DFT results

r2SCAN run on Sr2Au4Ga3Al (space group P-4m2), neutral interstitial Ga (Ga_i), supercell size: 30 atoms finished: N(E) within ~0.4 eV of E_F = 0.379 states/eV per atom
r2SCAN+SOC run on SrCu2SnSb2 (space group P-3m1) finished: N(E) within ~0.4 eV of E_F = 0.179 states/eV per atom
r2SCAN run on Nb3IrPt2 (space group P4/mmm), (110) surface, 6.0 Å film finished: N(E) within ~0.2 eV of E_F = 0.953 states/eV per atom
HSE06 run on Hf4Ti3N7 (space group R3m) finished: N(E) within ~0.4 eV of E_F = 0.300 states/eV per atom
HSE06 run on AgBr3 (space group R-3m), (11-20) surface, 6.3 Å film finished: surface energy per unit area = 0.07 J/m²
MACE-MPA-0 (machine-learned potential) run on BaPdInSn2 (space group I4mm) finished: mean atomic volume = 28.0 Å^3/atom
r2SCAN run on TaWMoSi6 (space group I4mm), (110) surface, thickness t = 9.1 Å (remark: doubtful) finished: N(E) within ~0.2 eV of E_F = 0.462 states/eV per atom
PBEsol run on Mo5Sn (space group Cmmm) finished: mean atomic volume = 16.0 Å^3/atom
mBEEF run on Li-aegirine (LiFeSi2O6) (space group C2/c), Ge atom occupying a Fe lattice site (Ge_Fe), 1 out of 4 (remark: not the ground state) finished: net μ_spin per cell = 14 μ_B, largest atomic spin magnetic moment = 4.114 μ_B
rVV10 run on TiP2O6F2 (space group P-3), sheet, 1 layer finished: VBM depth below vacuum = 8.59 eV
SevenNet-l3i5 (machine-learned potential) run on diuranium trinitride (space group P-3m1) finished: mean atomic volume = 13.6 Å^3/atom; vs measured: volume 13.82 Å³/atom (diffraction)
r2SCAN0 run on InGaPSb (space group P-4m2), Si substituting for Sb (next to 4 Ga), 1 in 8 (remark: doubtful) finished: calculated widest gap in the density of states around E_F = 0.766 eV, calculated energy of the lowest unoccupied state relative to the highest occupied state = 0.000 eV, net μ_spin per cell = 0.500 μ_B, largest atomic spin magnetic moment = 0.197 μ_B
r2SCAN run on ZrRh5Si (space group P4/mmm), neutral Rh-on-Si antisite defect (Rh_Si), supercell size: 28 atoms finished: mean outward relaxation of the nearest neighbours around the defect = 0.069 Å, largest displacement of a host atom = 0.072 Å
r2SCAN run on HfTa2WC4 (space group P2/m) (remark: doubtful: the cell and its end members may not have kept one structure) finished: ΔH_mix relative to Ta3WC4 (R-3m) and Hf3WC4 (R-3m) = -20.91 meV per atom
LDA run on Al2GeS (space group I-42d), (110) surface, thickness t = 3.9 Å (remark: doubtful: it includes the strain energy of another functional's geometry) finished: surface energy per unit area = 0.69 J/m²
HSE06+D3(BJ) run on Zr3SSe4Te (space group P3m1), neutral Se-on-Te antisite defect (Se_Te), vs. pure elements, 36 atoms/cell (remark: doubtful: it includes the strain energy of another functional's geometry) finished: formation enthalpy = -0.65 eV
HSE06 run on orthorhombic MgSiN2 (space group Pna21), Co substituting for Mg, 1 in 8 finished: unit-cell edge length a = 5.264 Å, unit-cell edge length b = 6.429 Å, lattice parameter c = 4.981 Å, average distance from the dopant site to its 4 nearest neighbors = 2.068 Å, relative change in mean atomic volume = -0.335 %
PBEsol+D3 run on CsAuTeSe2 (space group C2/c) finished: hole conductivity effective mass (directional harmonic mean) = 1.512 m₀
PBEsol run on Rb2CaCl2I2 (space group I4/mmm), neutral Rb-on-Ca antisite defect (Rb_Ca), supercell size: 35 atoms finished: net μ_spin per cell = 0.925 μ_B, largest atomic spin magnetic moment = 0.140 μ_B
HSE06 run on In3AlAs2Sb2 (space group P1), neutral Sb vacancy defect (Vac_Sb) (next to 1 Al and 3 In), vs. pure elements, 32 atoms/cell (remark: doubtful: it includes the strain energy of another functional's geometry) finished: formation enthalpy = 2.71 eV
HISS run on NpS2 (space group P4/nmm), (001) surface, 7.5 Å film finished: calculated bandgap energy = 0.00 eV
HSE03 run on Ga5PAs3Sb (space group Imm2), (010) surface, 6.1 Å film finished: calculated bandgap energy = 0.34 eV
r2SCAN+rVV10 run on K2MnI5 (space group I4mm), (100) surface, thickness t = 8.3 Å finished: surface energy per unit area = 0.15 J/m²
BLYP run on LaZrCu (space group Cmcm), (001) surface, thickness t = 9.9 Å (remark: doubtful: it includes the strain energy of another functional's geometry) finished: surface energy per unit area = 0.97 J/m²